| Compound | Symmetry | System | Functional | Volume [Å³ per atom] | measured |
|---|---|---|---|---|---|
| Fe3Co5 | Pmm2 | -1.6% biaxial strain in the (010) plane | MEAM (force field) | 11 | - |
| rock-salt ScN | Fm-3m | +3% uniaxial strain along [001] | PBE | 12 | unstrained ScN (Fm-3m): volume = 11.46 Å³/atom (diffraction) |
| tetragonal sodium bismuth zirconium oxide (NaBiZr2O6) | P4mm | - | MACE-MPA-0 (machine-learned potential) | 15 | - |
| Pt2PdNiGe4 | Pm | at 1.5 GPa | PET-OMat-S (machine-learned potential) | 16 | - |
| rhombohedral ordered Ge0.75Si0.25O2 | R-3 | (0001) biaxial strain, ε = +2.4% | SevenNet-l3i5 (machine-learned potential) | 9 | - |
| sphalerite ZnTe | - | (110) biaxial strain, ε = -1% | PBEsol+D3(BJ) | 26 | unstrained ZnTe (F-43m): volume = 28.22 Å³/atom (diffraction) |
| monoclinic indium gallium aluminum phosphide (InGaAlP3) | Cm | at 1 GPa | PBE | 22 | - |
| TiSnSi2O8 | P3 | at 1.5 GPa | MACE-MPA-0 (machine-learned potential) | 19 | - |
| Hf2ZrBC2 | P3m1 | +2% uniaxial strain along [0001] | PET-OMAD-S (machine-learned potential) | 13 | - |
| rhombohedral ordered GeS0.5Se0.5 | R-3m | - | PBEsol | 20 | - |
| tetragonal indium lithium selenide (InLiSe) | P4/mmm | - | PBE | 26 | - |
| tetragonal barium strontium titanium oxide (BaSrTi2O6) | I4mm | - | r2SCAN | 12 | - |
| monoclinic SnSi5C6 | Cm | (001) biaxial strain, ε = +2.4% | GFN1-xTB (tight binding) | 12 | - |
| Ga4PN3 | P-43m | -1% biaxial strain in the (111) plane | PBEsol | 13 | - |
| tetragonal cesium potassium tin nitride (CsKSnN2) | P-4m2 | - | PET-OMat-S (machine-learned potential) | 27 | - |
| delta′-LiAl3 | Pm-3m | - | PET-MAD-S 1.6 (machine-learned potential) | 16 | - |
| monoclinic ordered Ga0.125Al0.875P | Pm | +1% axial strain in the [010] direction | GFN1-xTB (tight binding) | 22 | - |
| tetragonal scandium indium aluminum nitride (Sc3InAl2N6) | P4mm | (001) biaxial strain, ε = +0.8% | PET-MAD-S 1.6 (machine-learned potential) | 11 | - |
| hexagonal GaBNAs | P-6m2 | - | LDA | 16 | - |
| hexagonal Hf3GeSn2 | P-6m2 | - | PBE | 23 | - |
| monoclinic ordered Ta0.5Nb0.5P2 | Cm | +0.75% axial strain in the [100] direction | PBE | 16 | - |
| tetragonal indium gallium thallium phosphide (InGa3Tl2P6) | P-4m2 | - | PET-OMAD-S (machine-learned potential) | 23 | - |
| orthorhombic AlB3N3P | Imm2 | at 6 GPa | rev-vdW-DF2 | 10 | - |
| Ni2PAs | Amm2 | Amm2 order with 61% unlike pairs | MACE-MPA-0 (machine-learned potential) | 14 | - |